{"compound": "SrSn3Te4", "space_group": "R-3m, no. 166", "method": "DFT-HSE06", "HSE06 Raman shift of the most intense line [1/cm]": 66, "HSE06 differential Raman cross section per unit volume of the most intense peak above 50 cm⁻¹ [10⁻⁹ per cm and steradian]": 16145.8, "HSE06-calculated total Raman efficiency S_tot for shifts above 50 cm⁻¹ without LO lines [10⁻⁹ per cm and steradian]": 31548.0, "area of the dominant Raman line normalised to that of the whole spectrum, from the HSE06 hybrid functional [%]": 51, "frequency of the highest optical mode at Γ calculated with the HSE06 hybrid functional, neglecting LO–TO splitting [1/cm]": 146}
{"compound": "Ca4Cu", "space_group": "Cmcm", "method": "DFT-PBEsol", "shear modulus μ [GPa]": 12, "Young's modulus of elasticity [GPa]": 30}
{"compound": "lithium gadolinium molybdate", "space_group": "P2/c, no. 13", "method": "derived from Berry phases for the Born charges (r2SCAN+U)", "largest principal component of the Born dynamical charge on molybdenum [e]": 6.11}
{"compound": "ScTi2N2", "space_group": "R-3m, no. 166", "method": "DFT-r2SCAN", "shear modulus μ [GPa]": 103, "Young's modulus of elasticity [GPa]": 261}
{"compound": "antiperovskite Nd3PbN", "method": "DFT-r2SCAN", "average volume per atom [A^3/atom]": 25.3}
{"compound": "Sc3ZrO", "space_group": "R3m, no. 160", "system": "(0001) facet", "method": "DFT-r2SCAN", "surface energy per unit area [J/m²]": 1.34}
{"compound": "BaCo2Ge2", "space_group": "I4/mmm", "method": "DFT-r2SCAN", "shear modulus μ [GPa]": 36, "Young's modulus of elasticity [GPa]": 90}
{"compound": "TlAgHgSe3", "space_group": "Cm", "method": "DFT-HSE06", "formation energy from the elements [eV/atom]": -0.28}
{"compound": "Ca2InOsO6", "space_group": "P21/c, no. 14", "method": "Meep, on r2SCAN with the gap of HSE06", "wire grid polarizer contrast ratio at 193 nm [dB]": 13.2, "WGP transmittance at 193 nm [%]": 47}
{"compound": "CePd2Ga3", "space_group": "P6/mmm, no. 191", "method": "DFT-r2SCAN", "formation energy from the elements [eV/atom]": -0.78}
{"compound": "YCu2ScTe4", "space_group": "P3m1, no. 156", "method": "DFT-HSE06", "calculated energy band gap [eV]": 0.94}
{"compound": "Ti5Te4", "space_group": "I4/m, no. 87", "system": "(110) facet", "method": "DFT-r2SCAN", "surface energy per unit area [J/m²]": 0.31}
{"compound": "TlFe2Cl6", "space_group": "P-31m, no. 162", "system": "temperature: 300", "method": "Boltzmann equation in r2SCAN", "mean phonon Γ/ω (r2SCAN, 300 K) [%]": 10.7}
{"compound": "Zn3InAlO6", "space_group": "R3m, no. 160", "method": "DFT-r2SCAN", "formation energy from the elements [eV/atom]": -2.05}
{"compound": "Ba2YFeO5", "space_group": "P21/c, no. 14", "method": "PBEsol+DMFT at 600 K with no U on the anions, paramagnetic, at long wavelengths", "DMFT refractive index n in the long-wavelength limit": 2.048}
{"compound": "Rb3Au4", "space_group": "Cmcm", "method": "r2SCAN+rVV10", "ρ [g/cm³]": 8.16, "formation energy ΔEcp relative to the most competing phases [meV per atom]": 20, "E_coh [eV/atom]": 2.77, "DOS at the Fermi level [per eV per atom]": 0.22}
{"compound": "Ca2P2Se6", "space_group": "P21/c, no. 14", "system": "temperature: 300, bands: hse06, carriers: electrons, doping: 19", "method": "strained cells' stresses (r2SCAN)", "longitudinal elastic modulus (AMSET input) [GPa]": 57}
{"compound": "ZnSe", "space_group": "F-43m", "system": "temperature: 300", "method": "Boltzmann equation in PET-MAD, on a structure that the potential relaxed and DFT didn't", "MLIP-BTE ⟨κ_lat⟩ at 300 K [W m-1 K-1]": 21.61, "phonon thermal conductivity in the direction of highest conductivity at 300 K from Boltzmann transport calculations with an ML potential [W m-1 K-1]": 21.61, "lattice thermal conductivity along the least conductive direction at 300 K (BTE, machine-learned potential) [W m-1 K-1]": 21.61, "highest-to-lowest directional ratio of lattice thermal conductivity κl at 300 K obtained by solving the BTE with a machine learning potential (MLP)": 1.00, "directionally averaged lattice thermal conductivity κL of the isotopically pure crystal at 300 K from the phonon BTE with an ML potential [W m-1 K-1]": 22.99, "mean ratio of phonon linewidth to phonon frequency at 300 K from the Boltzmann equation with MLIP force constants [%]": 0.89, "observed": "thermal conductivity 19 W/(m K) (300 K)"}
{"compound": "MnCr3V4O16", "space_group": "P2/m", "method": "r2SCAN+U", "maximum magnetic moment on an individual atom [Bohr magnetons]": 3.39, "magnetization [T]": 0.04, "min(E_non-FM) − EFM [meV per magnetic atom]": -9}
{"compound": "Gd2TiO5", "space_group": "Pnma, no. 62", "system": "(210) facet", "method": "r2SCAN+U", "surface energy per unit area [J/m²]": 0.87}
{"compound": "scheelite-type silver perrhenate", "method": "DFT-r2SCAN", "average volume per atom [A^3/atom]": 13.9, "observed": "volume 14.18 Å³/atom (297 K, diffraction)"}
{"compound": "ZrAs", "space_group": "Fm-3m", "method": "DFT-r2SCAN", "width of the energy window where the principal components of Re ε differ in sign [eV]": 0.00, "chroma": 4, "CIE 1976 lightness (L*)": 68.3, "CIE a*": -3, "b*": -3, "smallest principal plasma frequency ħω_p [eV]": 6.13}
{"compound": "Rb2TlSbBr6", "space_group": "Fm-3m, no. 225", "method": "DFT-HSE06", "calculated Eg (direct) [eV]": 1.25}
{"compound": "Bi4InSe7", "space_group": "R-3m, no. 166", "system": "gap: own, wavelength: 193, period: 100, width: 30, height: 150", "method": "r2SCAN+rVV10, with independent particles", "n_film(193 nm)": 0.93, "film extinction coefficient at 193 nm": 1.44}